DFT results

When Sc3AlO6 (space group R3) is calculated with GGA-PBE, the energy of formation is -3.3 eV per atom.

When Cd₃S₂Se (space group #44) is calculated with TPSS (remark: doubtful: it includes the strain energy of another functional's geometry), the energy of formation is -0.6 eV per atom.

When In2O3 (space group C2/m) is calculated with GGA-PBE (remark: doubtful: it includes the strain energy of another functional's geometry), the energy of formation is -1.5 eV per atom. Experimentally, In2O3 (Ia-3) has a formation enthalpy of -925.8 kJ/mol (298 K, Kubaschewski thermochemical tables).

We ran MACE-MPA-0 (machine-learned potential) on B₃N₂P (space group #8) (remark: doubtful) and found that its energy of formation is -0.6 eV per atom.

We ran rev-vdW-DF2 on Sn₈Se₅S₃ (space group #8) and found that its energy of formation is -0.5 eV per atom.

When CeB₆ (space group #221) is calculated with GGA-PBEsol, the energy of formation is -0.5 eV per atom. Measurements on it find a formation enthalpy of -351.46 kJ/mol (298 K).

When Al₃In₂ScN₆ (space group #156) is calculated with MACE-MPA-0 (machine-learned potential), the energy of formation is -0.9 eV per atom.

When a freestanding sheet of Hf₃S₅Se (space group #8) (number of layers: 1) is calculated with SevenNet-0+D3(BJ) (machine-learned potential), the energy of formation is -1.5 eV per atom.